{"formula": "zinc-blende ZnS", "sg": "F-43m", "case": "at 5 GPa", "measured": "ZnS (zincblende, F-43m) at ambient pressure: band gap = 3.68 eV (300 K)", "xc": "DFT (r2SCAN)", "theoretical band gap [eV]": 2.99}
{"formula": "Ga2AlN3", "sg": "P3m1, no. 156", "measured": "Ga2AlN3 (alloy, P63mc): band gap = 4.09 eV (film, photoluminescence peak)", "xc": "HSE06+D3(BJ)", "theoretical band gap [eV]": 3.66}